At the DFT (PBEsol) level, iridium germanide (Ir₃Ge₇) (Im3̄m) shows a density of states within about 0.4 eV of the Fermi level of 0.200 states/eV per atom.

At the optB88-vdW level, the Pd-Hg compound Pd₅Hg (P3m1) (remark: doubtful) shows a density of states within about 0.4 eV of the Fermi level of 1.205 states/eV per atom.

According to GFN1-xTB (tight binding), W₃PtS₂Se₆ (P3m1) ([11̄00]–[0001] shear strain: +6.75%) has a density of states within about 0.4 eV of the Fermi level of 0.213 states/eV per atom.

At the DFT (PBEsol) level, the Be-Co compound Be₁₂Co (I4/mmm) ((001) in-plane biaxial strain of -0.5%) shows a density of states within about 0.4 eV of the Fermi level of 0.165 states/eV per atom, an energy relative to the unstrained cell of 0.484 meV/atom and a mean in-plane stress, positive in tension of -1.865 GPa.

According to DFT (PBE), titanium niobium aluminum carbide (TiNb₃Al₂C₂) (P3̄m1) ((0001) in-plane biaxial strain of -1%) has a density of states within about 0.4 eV of the Fermi level of 0.362 states/eV per atom, an energy relative to the unstrained cell of 3.325 meV/atom and a mean in-plane stress, positive in tension of -3.530 GPa.

According to DFT-LDA, CaZrIr6Si4 (P6/mmm) has a density of states within about 0.4 eV of the Fermi level of 0.362 states/eV per atom.

According to DFT (PBEsol), Sr2Cu3O4Cl2 (I4/mmm) (on the lattice of Sr2Cu3O4Br2) (remark: doubtful) has a density of states within about 0.4 eV of the Fermi level of 0.251 states/eV per atom and a largest spin moment on one atom of 0.435 μB. Experimentally, unstrained Sr2Cu3O4Cl2 (I4/mmm) has an ordered moment of 0.4 μB (single crystal, for Cu, 10 K, neutron diffraction).

According to r2SCAN meta-GGA, the Nb-Co compound Nb₇Co₆ (R3̄m) ((0001) in-plane biaxial strain of +4.5%) has a density of states within about 0.4 eV of the Fermi level of 1.059 states/eV per atom.

At the r2SCAN meta-GGA level, Zr₂Pb₄C₃Ge₃ (P3m1) shows a density of states within about 0.4 eV of the Fermi level of 0.410 states/eV per atom.

At the PBE+D4 level, SbGa₇PAs₇ (Cm) shows a density of states within about 0.4 eV of the Fermi level of 0.080 states/eV per atom.

According to DFT (PBEsol), Ti₈Si₅Ge₃ (P2/m) (+3% axial strain along [001] at fixed cross-section) has a density of states within about 0.4 eV of the Fermi level of 0.591 states/eV per atom, an energy relative to the unstrained cell of 9.379 meV/atom and a uniaxial stress, positive in tension of 6.770 GPa.

According to DFT (PBEsol), cobalt tungsten phosphide (CoWP) (Pnma) ([001]–[100] shear strain: +5.4%) (remark: doubtful: the average over energy may be far from the value at the Fermi level itself, and can even change the other way) has a density of states within about 0.4 eV of the Fermi level of 0.618 states/eV per atom.

According to DFT (PBE), FePd2Pt (Fmmm) (spins alternating (001) planes) has a density of states within about 0.4 eV of the Fermi level of 0.992 states/eV per atom, a largest spin moment on one atom of 3.193 μB and an energy relative to the ferromagnetic start of 18.35 meV per Fe atom.

At the DFT (PBEsol) level, C36 TiCo₂ (P6₃/mmc) (uniaxial strain ε = -1% along [0001]) shows a density of states within about 0.4 eV of the Fermi level of 1.362 states/eV per atom, a spin polarisation near the Fermi level of -10.03 %, a largest spin moment on one atom of 0.426 μB, an energy relative to the unstrained cell of 1.169 meV/atom and a uniaxial stress, positive in tension of -3.342 GPa.

At the vdW-DF level, W₃ReS₆Se₂ (P3m1) shows a density of states within about 0.4 eV of the Fermi level of 0.228 states/eV per atom.

At the DFT (PBE) level, Fe₃Ga₃N₄Cl₄ (Imm2) shows a density of states within about 0.4 eV of the Fermi level of 0.441 states/eV per atom, a spin polarisation near the Fermi level of -19.24 % and a largest spin moment on one atom of 3.272 μB.

According to DFT-LDA, NbSeTe (P6̄m2) (ordered, space group P6̄m2, 30% unlike pairs) (remark: doubtful) has a density of states within about 0.4 eV of the Fermi level of 0.811 states/eV per atom.

At the DFT (PBE) level, tantalum niobium carbide (Ta₄Nb₃C₇) (R3̄m) ((0001) in-plane biaxial strain of -3%) shows a density of states within about 0.4 eV of the Fermi level of 0.320 states/eV per atom.

At the TPSS level, Hf₃SiNb₂N₆ (P3̄m1) (uniaxial strain ε = +1.5% along [112̄0]) shows a density of states within about 0.4 eV of the Fermi level of 0.339 states/eV per atom.

At the DFT (PBEsol) level, Ta₃AlC₂ MAX phase shows a density of states within about 0.4 eV of the Fermi level of 0.198 states/eV per atom.

At the DFT (PBEsol) level, hafnium zirconium titanium nitride (HfZr₃Ti₂N₆) (Amm2) ((001) in-plane biaxial strain of +3%) shows a density of states within about 0.4 eV of the Fermi level of 0.396 states/eV per atom, an energy relative to the unstrained cell of 36.17 meV/atom and a mean in-plane stress, positive in tension of 16.23 GPa.

According to DFT (PBE), tungsten molybdenum vanadium sulfide (WMo₂VS₈) (P3m1) ((0001) in-plane biaxial strain of +1.5%) has a density of states within about 0.4 eV of the Fermi level of 0.157 states/eV per atom, a spin polarisation near the Fermi level of -24.61 % and a largest spin moment on one atom of 0.677 μB.

At the DFT (PBEsol) level, Hf2WVO8 (Cmmm) shows a density of states within about 0.4 eV of the Fermi level of 0.496 states/eV per atom, a spin polarisation near the Fermi level of 58.71 % and a largest spin moment on one atom of 1.691 μB.

At the revPBE level, tantalum tungsten molybdenum silicide (Ta₂WMoSi₈) (Cmm2) (-3% biaxial strain parallel to (100), zero out-of-plane strain) shows a density of states within about 0.4 eV of the Fermi level of 0.221 states/eV per atom.

At the DFT-LDA level, hafnium tungsten molybdenum nitride (Hf₂WMo₃N₆) (P3m1) shows a density of states within about 0.4 eV of the Fermi level of 0.400 states/eV per atom.

At the DFT (PBE) level, Li3Ni3AgO8 (R-3m) (at 5 GPa) shows a density of states within about 0.4 eV of the Fermi level of 0.474 states/eV per atom, a spin polarisation near the Fermi level of 43.28 % and a largest spin moment on one atom of 0.614 μB.

At the PBE+D3(BJ) level, niobium molybdenum sulfide (NbMo₃S₈) (P6̄m2) (+3% biaxial strain parallel to (0001), zero out-of-plane strain) (remark: doubtful) shows a density of states within about 0.4 eV of the Fermi level of 0.195 states/eV per atom.

According to DFT (PBEsol), the Fe-Co-Pt-Ni compound FeCoPtNi (Pm) (-2.25% axial strain along [100] at fixed cross-section) has a density of states within about 0.4 eV of the Fermi level of 1.080 states/eV per atom, a spin polarisation near the Fermi level of -36.33 % and a largest spin moment on one atom of 2.729 μB.

According to DFT (PBEsol), CaMgTe₂Se₈ (I4̄) (pressurized to 4 GPa) has a density of states within about 0.4 eV of the Fermi level of 0.428 states/eV per atom.

At the DFT (PBE) level, Ta6AsP5 (P-62m) (+2% uniaxial strain along [0001]) shows a density of states within about 0.4 eV of the Fermi level of 0.312 states/eV per atom.

At the DFT (PBE) level, Nb2CN (C2/m) (+4.5% uniaxial strain along [100]) shows a density of states within about 0.4 eV of the Fermi level of 0.364 states/eV per atom, an energy relative to the unstrained cell of 27.48 meV/atom and a uniaxial stress, positive in tension of 16.10 GPa.

At the r2SCAN meta-GGA level, vanadium aluminum nitride (V₃Al₂N) (P4₁32) ((001) in-plane biaxial strain of +2%) shows a density of states within about 0.4 eV of the Fermi level of 0.572 states/eV per atom, an energy relative to the unstrained cell of 11.54 meV/atom and a mean in-plane stress, positive in tension of 7.678 GPa.